In experiments on Na3Sb (P63/mmc), the volume is 29.48 Å³/atom (diffraction). At the r2SCAN0 level, Na3As-type Na<sub>3</sub>Sb shows a V/N of 28.8 Å³ per atom.
According to optB86b-vdW, dwornikite (NiSO<sub>4</sub>·H<sub>2</sub>O) has a Ni spin moment of 1.59 Bohr magnetons.
At the rVV10 level, KLuW<sub>2</sub>O<sub>8</sub> (C2/c) (remark: without LO-TO splitting) shows a top zone-centre optical mode of 893 cm-1.
According to PBEsol, harmonic, on the crystal relaxed again in that, K<sub>4</sub>Nb<sub>6</sub>O<sub>17</sub> (Pna2<sub>1</sub>) (remark: without LO-TO splitting) has a top zone-centre optical mode of 902 cm-1.
According to hybrid DFT (HSE06), Cs<sub>2</sub>SO<sub>4</sub> (Pnma) has a computed VBM–CBM gap of 6.85 eV.
According to RPA, Ni2TaAl (Fm-3m) (on the r2SCAN structure) has a formation energy of -0.41 eV atom⁻¹.
In experiments on Th2S3 (Pnma), the formation enthalpy is -262 kcal/mol (298 K). At the DFT (PBEsol) level, Th2S3 (Pnma) shows a formation energy of -2.04 eV atom⁻¹.
According to optB86b-vdW, YbTe (Fm-3m) has a formation energy of -1.56 eV atom⁻¹.
Measurements on Dy (P63/mmc) find a saturation moment per atom of 10.33 μB (low-temperature saturation magnetization). At the rev-vdW-DF2 level, α-Dy (remark: 4f moments left out) shows a net magnetization of 0.00 μ_B/atom.
As measured, CsNO3 (P31) has a formation enthalpy of -118.11 kcal/mol, or -1.0244 eV/atom (298 K). At the BEEF-vdW level, CsNO3 (P31) shows a formation energy of -1.02 eV atom⁻¹.
According to HSEsol, perovskite SmScO<sub>3</sub> has an elastic constant C<sub>33</sub> of 315 GPa, an elastic constant C<sub>44</sub> of 91.9 GPa and an elastic constant C<sub>66</sub> of 114 GPa.
At the r2SCAN+D3 level, Fe<sub>2</sub>Mo<sub>3</sub>O<sub>8</sub> (P6<sub>3</sub>mc) (remark: D3 may have made this false) shows a formation energy of -1.90 eV atom⁻¹.
In experiments on YNi2B2C (I4/mmm), the bulk modulus is 180 GPa (body-centred tetragonal borocarbide, single crystal, resonant ultrasound spectroscopy). At the DFT (PBE) level, YNi<sub>2</sub>B<sub>2</sub>C (I4/mmm) shows a bulk elastic modulus of 183 GPa.
According to r2SCANh, Cs<sub>2</sub>AgSbCl<sub>6</sub> double perovskite has a formation energy of -1.53 eV atom⁻¹.
When Y3Fe5O12 (Ia-3d) is measured, the C44 is 76.6 GPa (garnet, 298 K). According to HSE06+D3, Y3Fe5O12 (Ia-3d) has an elastic constant C<sub>33</sub> of 282 GPa, an elastic constant C<sub>44</sub> of 79.4 GPa and an elastic constant C<sub>66</sub> of 79.4 GPa.
Experimentally, GdVO4 (I41/amd) has a bulk modulus of 114.6 GPa (powder, ultrasonic measurements). According to BLYP, GdVO4 (I41/amd) has a bulk elastic modulus of 113 GPa.
According to HSEsol, alpha-quartz-type GaAsO4 (P3121) has a bulk elastic modulus of 34 GPa.
When Ba3V2O8 (R-3m) is measured, the optical gap is 4.0 eV (rhombohedral, fundamental absorption boundary, optical absorption). At the HISS level, Ba<sub>3</sub>V<sub>2</sub>O<sub>8</sub> (R-3m) (single point on the r2SCAN geometry) shows a computed direct band gap of 6.28 eV.
In experiments on GaN (P63mc), the volume is 11.52 Å³/atom (diffraction). At the DFT (PBE) level, zinc-blende GaN (F-43m) shows a V/N of 11.8 Å³ per atom.
According to revPBE, FeB-type MnB (Pnma) has a Mn spin moment of 1.88 Bohr magnetons.
Measurements on Fe3P (I-4) find an ordered moment of 1.25 μB (for Fe, neutron diffraction). According to HSEsol, schreibersite (Fe<sub>3</sub>P) has a Fe spin moment of 3.01 Bohr magnetons.
In the lab, CsBr (Pm-3m) shows a band gap of 7.3 eV (CsCl type, mostly low-temperature values). According to DFT (PBE), CsCl-type CsBr has a computed direct band gap of 4.27 eV.
Experimentally, ThOS (P4/nmm) has a volume of 17.62 Å³/atom (100 K, diffraction). According to optB88-vdW, ThOS (P4/nmm) has a V/N of 17.9 Å³ per atom.
Measurements on UB4 (P4/mbm) find a formation enthalpy of -245.7 kJ/mol (298 K). At the r2SCAN+D4 level, UB<sub>4</sub> (P4/mbm) shows a formation energy of -0.57 eV atom⁻¹.
Experiment gives ZnAl2O4 (Fd-3m) a formation enthalpy of -493.6 kcal/mol (gahnite, 298 K). At the hybrid DFT (HSE06) level, ZnAl<sub>2</sub>O<sub>4</sub> spinel shows a formation energy of -2.75 eV atom⁻¹.
In experiments on SiP2 (Pa-3), the volume is 15.28 Å³/atom (diffraction). At the optB86b-vdW level, pyrite-type SiP2 (Pa-3) shows a V/N of 15.7 Å³ per atom.
When AgGaSe2 (I-42d) is measured, the band gap is 1.83 eV. At the r2SCAN-L level, chalcopyrite AgGaSe<sub>2</sub> (I-42d) shows a computed VBM–CBM gap of 0.64 eV.
At the r2SCAN+D3 level, IrO2 (P42/mnm) shows a net magnetization of 0.00 μ_B/atom.
In the lab, TiB2 (P6/mmm) shows a volume of 8.59 Å³/atom (diffraction). At the DFT (PBEsol) level, AlB2-type TiB<sub>2</sub> (P6/mmm) shows a V/N of 8.4 Å³ per atom.
At the r2SCAN, harmonic level, Ti<sub>2</sub>InC MAX phase (remark: the same as without the splitting, since it is a metal in r²SCAN) shows a frequency of the highest optical mode at Γ with LO–TO splitting of 632 cm-1.
Experimentally, CeO2 (Fm-3m) has a formation enthalpy of -1089 kJ/mol, or -3.762 eV/atom (fluorite, 298 K). At the DFT (PBEsol) level, ceria (CeO2) (Fm-3m) shows a formation energy of -3.51 eV atom⁻¹.
As measured, PdS (P42/m) has a volume of 17.07 Å³/atom (diffraction). At the hybrid DFT (HSE06) level, vysotskite (PdS) shows a V/N of 17.2 Å³ per atom.